A15 SnNb₃ in Pm3̄n, #223, no spin / r²SCAN / E_form -0.23 eV atom⁻¹; vs observed: NbSn0.3333 (alloy, Pm-3n): formation enthalpy = -21.59 kJ/mol, or -0.1678 eV/atom (298 K, Knudsen effusion mass spectrometry at high temperature)
YCa₃BC₅ in Pm, #6 / r²SCAN / E_form -0.35 eV atom⁻¹
K2MoO3S in C2/m / r2SCAN, of the electrons alone, at long wavelengths / optical birefringence 0.159 / index of refraction (n) 1.741
RbGeAs in P6₃mc, #186 / r²SCAN / volume per atom 29.1 A^3/atom
CsYZnSe3 in Cmcm / r2SCAN+rVV10 / volume per atom 29.6 A^3/atom; vs observed: volume = 29.82 Å³/atom (153 K, diffraction)
Co₃ThB in R3̄m, #166 / r²SCAN / E_form -0.20 eV atom⁻¹
SrGeO₃ in P1̄, #2 / G0W0 with the Bethe-Salpeter equation (from r2SCAN) / energy of the lowest-lying direct excitonic state at the G₀W₀+BSE level 5.88 eV / theoretical Eb of the optical-gap exciton 0.80 eV
Tl₁₅Na₄Te₂₀ in I4, #79 / r²SCAN / theoretical bandgap 0.00 eV